WC run on MgSiS3 (C2/c, no. 15) finished: calculated bandgap energy = 2.0 eV
HISS run on Hf3PAs (Cmcm, no. 63) finished: calculated bandgap energy = 0.0 eV
HSEsol run on Sc3LaO6 (Imm2, no. 44) finished: calculated bandgap energy = 5.2 eV
hybrid DFT (HSE06) run on HgGeO3 (R-3c, no. 167) finished: calculated bandgap energy = 1.6 eV
hybrid DFT (HSE06) run on InAgSeTe (R3m, no. 160), -1.2% equibiaxial strain in (0001) finished: calculated bandgap energy = 0.0 eV
DFT (PBEsol) run on CdPt6Sc (P4/mmm, no. 123), same cell size and shape as ScPt6Zn finished: calculated bandgap energy = 0.0 eV
GW (G₀W₀@HSE06) run on Al2SeSCl2 (Pm), +2.4% uniaxial strain along [010] finished: calculated bandgap energy = 5.9 eV
SCAN0 run on HgPb5Se6 (C2/m, no. 12) finished: calculated bandgap energy = 1.4 eV
RS-DDH run on sulfur (S) (P3_221, no. 154), uniaxial strain ∥ [0001]: +1.5% finished: calculated bandgap energy = 3.6 eV [measured: unstrained S (Fddd): band gap 2.65 eV (direct)]
DFT (PBEsol) run on Ni4SnSiO8 (F-43m), spins tetrahedral finished: calculated bandgap energy = 0.6 eV
hybrid DFT (HSE06) run on NaLiCa2Br6 (R3), on the lattice of NaLiCa2Cl6 finished: calculated bandgap energy = 6.3 eV
hybrid DFT (HSE06) run on IrVTa5Sb (Pmm2, no. 25) finished: calculated bandgap energy = 0.0 eV
DD-RSH-CAM run on Mg2RuH6 (Fm-3m), at 6 GPa (remark: doubtful: the step to a band edge, which was taken from another method's bands, may not hold here) finished: calculated bandgap energy = 5.2 eV
TM run on Ba2GaO3Br (P4/nmm), at 3 GPa finished: calculated bandgap energy = 2.0 eV
GW (G₀W₀@PBEsol) run on hcp iron, shear strain of +3.6% between the [11-20] and [1-100] directions finished: calculated bandgap energy = 0.0 eV [measured: unstrained Fe (Im-3m): band gap 0 eV (a metal, no gap)]
hybrid DFT (HSE06) run on RuTiAs (P-62m, no. 189), same cell size and shape as TiFeAs finished: calculated bandgap energy = 0.0 eV
hybrid DFT (HSE06) run on AuAgCs2S2 (Pmma, no. 51) finished: calculated bandgap energy = 0.8 eV
DFT (r2SCAN) run on Pt9MnHf2 (P4/mmm, no. 123), opposite spins on successive (100) layers finished: calculated bandgap energy = 0.0 eV
hybrid DFT (HSE06) run on Cs2SiCl5Br (I4mm) finished: calculated bandgap energy = 4.3 eV
HSE03 run on stannite-type CZTS, uniaxial strain ∥ [110]: +2.25% finished: calculated bandgap energy = 1.0 eV
DFT (r2SCAN) run on NiFeMo6Nb8 (Fmmm, no. 69), pressure: 6 GPa finished: calculated bandgap energy = 0.0 eV
r2SCAN-L run on AgAuPt7Pd2 (Cm, no. 8), +1% equibiaxial strain in (010) finished: calculated bandgap energy = 0.0 eV
DFT (LDA) run on WHfS3Se (R3m, no. 160) finished: calculated bandgap energy = 0.0 eV
hybrid DFT (HSE06) run on GaCuPdBa (R3m, no. 160) finished: calculated bandgap energy = 0.0 eV
DFT (PBEsol) run on Sc4CSeS2 (P-1, no. 2), +2.4% biaxial strain in (001), no Poisson relaxation finished: calculated bandgap energy = 0.0 eV
DFT (LDA) run on VCu3Se2Te2 (Cmm2, no. 35), P1 ordered phase finished: calculated bandgap energy = 0.5 eV
hybrid DFT (HSE06) run on Pb2Se3 (R-3m, no. 166), same cell size and shape as Sn2Se3 finished: calculated bandgap energy = 0.0 eV
optB88-vdW run on HgCdS2 (P2_1, no. 4) finished: calculated bandgap energy = 0.3 eV
vdW-DF-cx run on TaLaSbO6 (P312, no. 149) finished: calculated bandgap energy = 0.0 eV
DFT (LDA) run on MoWP2Sb2 (Cm, no. 8) finished: calculated bandgap energy = 0.0 eV
DD-r2SCANH run on Sr2SiS4 (P2_1/m, no. 11) finished: calculated bandgap energy = 4.7 eV [measured: optical gap 4.35 eV (roughly, the onset of absorption, at an unstated temperature, by diffuse reflectance, on a powder)]
PBEsol+DMFT run on Ga2Cr2S5 (P6_3/mmc, no. 194) finished: calculated bandgap energy = 0.0 eV